Computed values

| crystal | space group | system | lab value | functional | remark | result |
|---|---|---|---|---|---|---|
| antifluorite sodium selenide | - | at 2 GPa | - | LDA | - | computed direct gap E_g,dir 2.230 eV |
| Ru3Ag | #123 | - | - | r²SCAN | - | mean ρ_0 × λ over crystal directions 5.124 10⁻¹⁶ Ω m²; ρλ figure of merit for basal-plane transport 4.149 10⁻¹⁶ Ω m²; ρλ along the c-axis 9.669 10⁻¹⁶ Ω m²; VRH Poisson's ratio 0.300; polycrystalline longitudinal elastic wave velocity v_l 5.622 km s⁻¹; S-wave velocity of the polycrystalline material 3.004 km s⁻¹ |
| NiCu2Zn | #123 | - | volume 12.01 Å³/atom (diffraction) | GGA-PBEsol | - | average volume per atom 11.4 Å³ per atom |
| Ni3S2 (nickel subsulphide) | #155 | - | formation enthalpy -210 kJ/mol | LAK | doubtful: it includes the strain energy of another functional's geometry | formation energy per atom -0.37 eV/atom |